Calculations on Cr(Ni) in ilmenite nickel(II) titanate (R-3) (1 in every 8 substituted) with GGA-PBEsol (remark: not the ground state; doubtful) yield a maximum local spin moment of 2.286 Bohr magnetons.
With LDA, we obtain for N(C) in Nb2CSn MAX phase (25% N substitution) a DOS within ~0.4 eV of E_F of 0.524 states/eV per atom.
With GGA-PBEsol, we obtain for Mo(Ta) in orthorhombic lanthanum tantalate (1 in every 4 substituted) a cell length a of 3.943 angstrom, a cell parameter along the b axis of 14.65 angstrom, a lattice parameter c of 5.567 angstrom, an average of the 6 shortest interatomic distances from the doping site of 1.958 angstrom and a ΔV/V (per-atom volumes) of -0.824 %.
With GGA-PBEsol, we obtain for a neutral Hf vacancy (site 3 of 4) in Hf4ZrN5 (Cm) (30-atom cell) a DOS within ~0.4 eV of E_F of 0.303 states/eV per atom.
With PBE+D3(BJ), we obtain for HfSTe (P3m1) an atomic volume of 25 Å^3/atom.
Calculations on the (100) surface plane of Bi1 Na2 O4 Sb1 (C2) (8.8 Å thick film) with PBE+D3 yield a calculated lowest direct bandgap of 1.788 eV.
Calculations on the (11-20) surface plane of Al2 As2 Ga1 P1 (P3m1) (5.9 Å thick film) with PBE+D3(BJ) yield an electron affinity (EA) of 5.0 eV.
With GGA-PBEsol, we obtain for S8 Sn3 Zr1 (R-3m) a cell length a of 7.319 angstrom and a lattice parameter c of 17.88 angstrom.
Calculations on the (10-10) surface plane of w-aluminum nitride (10.8 Å thick film) with GGA-PBEsol yield a calculated band-gap energy of 2.7 eV. Experimentally, bulk AlN (wurtzite, P63mc) has a band gap of 6.2 eV (298 K).
With GGA-PBEsol, we obtain for Na1 Th3 (Pm-3m) an atomic volume of 30 Å^3/atom.
With GGA-PBE, we obtain for neutral Si(Co) (next to 6 Co, 1 Ge and 6 Si) in Co4 Ge1 Si3 (R3) (32-atom host supercell, chemical potentials taken from the elemental phases) a formation energy of 3.3 eV.
Calculations on the (001) surface plane of HZO (P21) (15.8 Å thick film) with HSE06@PBE yield an ionization potential (IP) of 5.8 eV.
With GGA-PBEsol, we obtain for the (11-20) surface plane of Al1 In1 Sb2 (P3m1) (11.2 Å thick film) an average nearest-neighbour interatomic distance of 2.699 angstrom, a z_max − z_min of the slab's atomic positions of 9.677 angstrom and a minimum interatomic distance of 2.638 angstrom.
Calculations on the (100) surface plane of Al1 As1 In2 Sb2 (Imm2) (8.8 Å thick film) with r²SCAN+D3(BJ) (remark: doubtful: it includes the strain energy of another functional's geometry) yield a surface formation energy of 0.6 J/m2.
Calculations on an atomically thin sheet of α-tin monoxide (layer number N = 1) with LDA yield an ionization potential (IP) of 5.4 eV. In the lab, SnO (P4/nmm) shows an ionisation energy of 4.65 eV (film, p-type, measured in air, photoelectron spectroscopy in air).
With r²SCAN, we obtain for the (001) surface plane of yttrium niobate (P2/c) (10.5 Å thick film) an ionization potential (IP) of 7.5 eV.
Calculations on cesium magnesium chloride (R-3m) with PBE0@PBE yield a calculated band-gap energy of 7.2 eV. As measured, CsMgCl3 (P63/mmc) has a band gap of 8.5 eV.
Calculations on an atomically thin sheet of Hf2 Se6 Zr1 (P-31m) (2 ML) with SevenNet-l3i5+D3(BJ) (machine-learned potential) yield an energy of cleavage of 0.4 J/m2.
Calculations on the (001) surface plane of body-centered cubic molybdenum (11.0 Å thick film) with RPBE (remark: doubtful: it includes the strain energy of another functional's geometry) yield a surface formation energy of 3.1 J/m2. In the lab, Mo (bcc, Im-3m) shows a mean surface energy of 2.2 J/m².
With SevenNet-l3i5 (machine-learned potential), we obtain for the (11-20) surface plane of copper chromium disulfide (R3m) (3.5 Å thick film) a surface formation energy of 0.4 J/m2.
Calculations on an atomically thin sheet of Bi1 S2 Sb3 Se2 Te2 with GGA-PBEsol yield a calculated band-gap energy of 0.6 eV.
With PBE+D3(BJ), we obtain for As(Sb) in zinc-blende gallium antimonide (F-43m) (1 in every 16 substituted) (remark: doubtful: it includes the strain energy of another functional's geometry) a ΔE_sub of -0.2 eV.
Calculations on the (110) surface of InN (F-43m) (7.1 Å film) with GGA-PBEsol yield a calculated band-gap energy of 0.7 eV. Experiment gives bulk InN (zincblende, F-43m) a band gap of 0.61 eV (direct).
With GGA-PBE, we obtain for MgPb4SnS6 (P2/m) an atomic volume of 25 Å^3/atom.